PbHfO3 (Pbam): theory against experiment

Band gap. Calculations give 2.64 eV with revTPSS, 4.58 eV with PBE0, 3.91 eV with r²SCANh, 3.24 eV with r²SCAN, 3.75 eV with HSE06@PBE, 3.75 eV with HSEsol, 2.74 eV with GGA-PBE, 3.05 eV with SCAN, 2.80 eV with BEEF-vdW, 2.62 eV with LDA, 2.69 eV with optB88-vdW, 3.21 eV with r²SCAN+D4, 3.82 eV with HSE06 and 2.63 eV with GGA-PBEsol. Measurements give 3.4 eV (perovskite, optical measurement).